formula  symmetry  system  theory  remark  result  measured
tetragonal CaTiPt2Al  I-4m2, tetragonal  -  r²SCAN  -  DOS near E_F (about ±0.2 eV) 0.820 states/eV per atom; Drude plasma energy ħω_p averaged over directions 3.376 eV; unscreened plasma energy in the basal plane 3.649 eV; intraband plasma energy for polarisation parallel to the c axis 2.751 eV; orientation-averaged ρλ product 14.44 10⁻¹⁶ Ω m²; in-plane ρ_0 × λ (⊥ c) 12.26 10⁻¹⁶ Ω m²  -
Sc3Ga2N5  C2/m  on the lattice of Sc3In2N5  HISS  -  theoretical band gap 2.85 eV  -
tetragonal Ba4Ga4AlSi3  I-42m, tetragonal  -  MACE-MPA-0 (machine-learned potential)  -  heat of formation -0.31 eV/atom  -
rhombohedral ordered Cd0.5Mg0.5S0.5Se0.5  R3m, rhombohedral  ε_biax = -0.75% in the (0001) plane  r²SCAN  -  softest optical mode frequency at q = 0 (negative if unstable) 30.11 cm⁻¹; average high-frequency dielectric constant 4.914; polarization-averaged long-wavelength refractive index 2.217  -
tetragonal MgScSe2  P4/mmm, tetragonal  -  r²SCAN  -  in-plane ρ_0 × λ (⊥ c) 14.90 10⁻¹⁶ Ω m²; c-axis resistivity scaling figure of merit (ρ_0λ) 17.88 10⁻¹⁶ Ω m²  -
cubic Sc2C  Fd-3m, cubic  at the lattice parameters of Hf2C  HSE  doubtful  theoretical smallest direct gap 0.591 eV  -
rhombohedral ordered Mg0.5Hg0.5Se0.75Te0.25  R3m, rhombohedral  -  GGA-PBEsol  -  bulk elastic modulus 45 GPa  -
tetragonal SrTa2O6  P4/mmm, tetragonal  -  GGA-PBEsol  -  volume per atom 13.7 Å³ per atom  SrTa2O6 (Pnma): volume 13.12 Å³/atom (diffraction)
cubic BNbO4  F-43m, cubic  ε_biax = +2% in the (001) plane  DFT-LDA  -  average high-frequency dielectric constant 2.871; polarization-averaged long-wavelength refractive index 1.694; n_e − n_o -0.036  -
rhombohedral Pd3InSnSe2  R-3m, rhombohedral  -  PBEsol+DMFT  -  maximum dynamically screened moment of a d shell in the paramagnetic state 0.028 μB; maximum instantaneous local moment of a d shell 0.758 μB; mass enhancement factor 1.025  -
tetragonal BaCu2S2  I4_1/amd, tetragonal  ε_biax = -2% in the (001) plane  PET-OMAD-S (machine-learned potential)  -  ΔE vs. the undeformed cell 4.286 meV per atom; mean in-plane normal stress in the tension-positive convention -1.512 GPa  -
tetragonal CaVO2H  P4/mmm, tetragonal  -  r²SCAN  not the ground state; doubtful; without LO-TO splitting  top zone-centre optical mode 1729 cm⁻¹  -
tetragonal Ga2BiAs  P-4m2, tetragonal  -  GGA-PBEsol  -  volume per atom 27.0 Å³ per atom  -
monoclinic Li2LuBiTe4  P2/m, monoclinic  -  HSE  -  heat of formation -1.01 eV/atom  -
rhombohedral ordered Mg0.6Zn0.4Se0.2Te0.8  R3m, rhombohedral  -  PET-OMAD-S (machine-learned potential)  -  C44 12.37 GPa; VRH Poisson's ratio 0.337; polycrystalline longitudinal sound velocity 3.691 km/s; aggregate shear-wave velocity V_S 1.830 km/s; Debye temperature from elastic wave velocities 197.2 K  -
tetragonal BaCo2B2  I4/mmm, tetragonal  -  GGA-PBEsol  -  heat of formation -0.30 eV/atom  -
hexagonal TaNiCo  P6_3/mmc, hexagonal  -  GGA-PBEsol  -  DOS near E_F (about ±0.2 eV) 0.762 states/eV per atom; Voigt–Reuss–Hill shear modulus 50.98 GPa; E_Hill 143.0 GPa; C11 339.8 GPa; C12 264.0 GPa; C13 140.5 GPa  -
wurtzite ZnS  -  [1-100] axis strained uniaxially by +2.25%  r²SCAN  -  lattice parameter a 3.861 angstrom; cell length c 6.217 angstrom; ρ 4.094 g/cm^3; ⟨d_NN⟩ 2.339 angstrom; min. Zn–1NN distance 2.339 angstrom; maximum first-shell Zn–neighbour separation r_max 2.350 angstrom  unstrained ZnS (wurtzite 2H, P63mc): density 4.09 g/cm³ (X-ray density); unstrained ZnS (wurtzite, P63mc): a = 3.814, c = 6.258 Å (metastable phase, stable above 1020 C)
Co4PtNi  P6/mmm  at 3 GPa  PBEsol+DMFT  -  maximum dynamically screened moment of a d shell in the paramagnetic state 1.128 μB; maximum instantaneous local moment of a d shell 1.727 μB; mass enhancement factor 2.794  -
tetragonal TiVAl2  P4/mmm, tetragonal  -  r2SCAN+SOC  -  volume per atom 15.0 Å³ per atom  -
hexagonal ZrAgSn  P6_3mc, hexagonal  -  HSE  -  DOS near E_F (about ±0.2 eV) 0.365 states/eV per atom  -
triclinic In5GaAs3PSb2  P1, triclinic  ε_biax = +2.4% in the (010) plane  r2SCAN+D3(BJ)-ATM  -  ΔE vs. the undeformed cell 7.513 meV per atom; mean in-plane normal stress in the tension-positive convention 1.709 GPa  -
trigonal YAlN2  P3m1, trigonal  -  PET-OMat-S (machine-learned potential)  -  heat of formation -1.27 eV/atom  -
α-CF4  -  -  r2SCAN+D3(BJ)  -  softest optical mode frequency at q = 0 (negative if unstable) 34.78 cm⁻¹  -